Simulation summary

matlockite-type lead fluorobromide by HSE06+D3, on the crystal relaxed again in that (remark: relaxed again to a c axis 7% shorter than its ground state's) → bulk modulus 50 GPa
Nb2CAs MAX phase by PBEsol, Reuss's bound at 300 K, on the crystal relaxed again in that → bulk modulus 215 GPa [measured: bulk modulus = 224 GPa (MAX phase)]
rhombohedral antimony telluride (#166) by vdW-DF3-opt2 → bulk modulus 36 GPa [measured: bulk modulus = 40 GPa (equation of state with B' = 4.0)]
baryte (barium sulfate) by revPBE+D3 → bulk modulus 52 GPa [measured: bulk modulus = 58.2 GPa (barite, single crystal, 298 K, adiabatic)]
bertrandite Be4Si2O9H2 by BLYP → bulk modulus 82 GPa [measured: bulk modulus = 70 GPa (bertrandite, single crystal, isothermal, static compression)]
α-copper indium diselenide by vdW-DF-cx → bulk modulus 60 GPa [measured: bulk modulus = 75 GPa]
indium niobate (InNbO4) (#13) by r2SCAN+rVV10 → bulk modulus 185 GPa [measured: bulk modulus = 179 GPa (wolframite)]
CsCl-type MgY by HSE06 → bulk modulus 44 GPa [measured: bulk modulus = 42 GPa (Voigt average from measured stiffnesses)]
Fe2Ca3Si3O12 garnet by vdW-DF3-opt2 → bulk modulus 146 GPa [measured: bulk modulus = 158.8 GPa (andradite, 298 K)]
tetragonal thallium indium diselenide by r2SCAN+D3 → bulk modulus 31 GPa
chalcopyrite ZnSiP2 (I-42d) by r2SCAN+D3 → bulk modulus 97 GPa [measured: bulk modulus = 97.5 GPa (powder)]
Ti2CS (#194) by PET-OMAD, Reuss's bound at 300 K, on a structure that the potential relaxed and DFT didn't → bulk modulus 174 GPa [measured: bulk modulus = 145 GPa (sound velocities)]
Cd2SiO4 (Fddd) by rev-vdW-DF2 → bulk modulus 120 GPa [measured: bulk modulus = 119.2 GPa (single crystal, 298 K, single-crystal X-ray diffraction in a diamond-anvil cell to 9.51 GPa)]
calcite-type iron carbonate by PBE0 → bulk modulus 119 GPa [measured: bulk modulus = 120 GPa (siderite, 298 K)]
cubic perovskite thallium manganese chloride (#221) by r2SCAN+D4 → bulk modulus 40 GPa
fcc silver by vdW-DF3-opt2 → bulk modulus 106 GPa [measured: bulk modulus = 103 GPa (fcc, polycrystal)]
orthorhombic zinc monoantimonide (#61) by LDA → bulk modulus 62 GPa [measured: bulk modulus = 54.75 GPa (single crystal, 300 K, Hill average of ultrasonic elastic constants)]
MgAgAs-type hafnium nickel tin by LAK → bulk modulus 122 GPa
alpha-BeH2 (Ibam) by revPBE → bulk modulus 19 GPa
hcp thulium by optB86b-vdW → bulk modulus 48 GPa [measured: bulk modulus = 44.5 GPa (CRC handbook value)]
europium titanate (EuTiO3) (#221) by rVV10 → bulk modulus 179 GPa [measured: bulk modulus = 180.9 GPa (cubic perovskite, powder, 300 K, high-pressure x-ray diffraction)]
bcc lithium by vdW-DF-cx → bulk modulus 13 GPa [measured: bulk modulus = 11.402 GPa (bcc, 298 K, annealed)]
otavite (CdCO3) (R-3c) by revTPSS, Reuss's bound, as under hydrostatic pressure → bulk modulus 90 GPa [measured: bulk modulus = 97 GPa]
V2GeC (#194) by r2SCAN → bulk modulus 190 GPa [measured: bulk modulus = 165 GPa (MAX phase)]